First-principles data

ordered Cd₀.₆Zn₀.₄S₀.₂Se₀.₈ (R3m, #160)
functional: Stillinger-Weber (force field)
bulk elastic modulus: 60 GPa

Ti2NbAu (P4/mmm)
functional: DFT (PBEsol)
bulk elastic modulus: 154 GPa

NbNi2Cu (I4/mmm)
functional: DFT (PBEsol)
bulk elastic modulus: 216 GPa

PdPtS4Cl4 (P-1)
functional: PET-OMAD-S+D3(BJ) (machine-learned potential)
bulk elastic modulus: 41 GPa

ordered Si₀.₅Ge₀.₅S₂ (P2₁, #4)
functional: SevenNet-l3i5+D3(BJ) (machine-learned potential)
bulk elastic modulus: 18 GPa

ordered Sc₀.₈Al₀.₂N (Immm, #71)
functional: DFT (PBEsol)
bulk elastic modulus: 218 GPa

TiNbSe₄ (P2/m, #10)
functional: rVV10
bulk elastic modulus: 42 GPa

CsYIn2Br6 (R3)
functional: DFT (PBEsol)
bulk elastic modulus: 13 GPa

frankdicksonite (BaF₂), relaxed from C2/m
functional: AFQMC
bulk elastic modulus: 61 GPa
experimental value: bulk modulus 56.9 GPa (fluorite, ultrasonics)

Hf₄AlC₂Se (P-6m2, #187)
functional: DFT (PBEsol)
bulk elastic modulus: 155 GPa

BiSbSeTe₂ (P2/m, #10)
functional: rVV10
bulk elastic modulus: 35 GPa

GaNbO₄ (I4₁md, #109)
functional: PET-MAD-S 1.6 (machine-learned potential)
bulk elastic modulus: 214 GPa

TaPdS₂ (P-6m2, #187)
functional: PET-OMat-S (machine-learned potential)
bulk elastic modulus: 106 GPa

ordered YTiSi₀.₅Ge₀.₅ (Imma, #74)
functional: DFT (PBEsol)
bulk elastic modulus: 95 GPa

InSbS₄ (C2/m, #12)
functional: r2SCAN meta-GGA
bulk elastic modulus: 25 GPa

CaPb₂Br₆ (C2/m, #12)
functional: rVV10
bulk elastic modulus: 21 GPa

PbMg₂CdZn₂Se₆ (Cm, #8)
functional: DFT (PBEsol)
bulk elastic modulus: 43 GPa

HfNb₃Zn₄ (I4/mmm, #139)
functional: HSE06 hybrid DFT
bulk elastic modulus: 139 GPa

Zr₄RhGa (I422, #97)
functional: PET-OMat-S (machine-learned potential)
bulk elastic modulus: 110 GPa

Ag₂BiGaO₄ (P-3m1, #164)
functional: DFT (PBEsol)
bulk elastic modulus: 110 GPa

Cs2SI4Br2 (I4/mmm)
functional: PET-MAD-S 1.6 (machine-learned potential)
bulk elastic modulus: 11 GPa

Sc₃Rh₂Zn (P4/mmm, #123)
functional: DFT (PBEsol)
bulk elastic modulus: 120 GPa

TiCu₄Al (Cmmm, #65)
functional: MACE-MPA-0 (machine-learned potential)
bulk elastic modulus: 149 GPa

TiPtRu₂ (P4/mmm, #123)
functional: SOGGA
bulk elastic modulus: 287 GPa

TaNbAsN (Pc, #7)
functional: PET-OMAD-S (machine-learned potential)
bulk elastic modulus: 140 GPa

PdAuIn (Imma, #74)
functional: DFT (PBEsol)
bulk elastic modulus: 112 GPa

Fe₂CoPtNi₂ (P4mm, #99)
functional: PET-OMat-S (machine-learned potential)
bulk elastic modulus: 175 GPa

La₂CuSi (Pmmm, #47)
functional: DFT (PBEsol)
bulk elastic modulus: 61 GPa

ZnGeIn₄O₈ (R3m, #160)
functional: SevenNet-l3i5 (machine-learned potential)
bulk elastic modulus: 127 GPa

Co₃RuPd₄Si₄ (I-42m, #121)
functional: PET-OMat-S (machine-learned potential)
bulk elastic modulus: 177 GPa

NbTa₂Mo (Fm-3m, #225)
functional: rev-vdW-DF2
bulk elastic modulus: 215 GPa

Nb₂ZnGa₅ (Cmmm, #65)
functional: r2SCAN meta-GGA
bulk elastic modulus: 137 GPa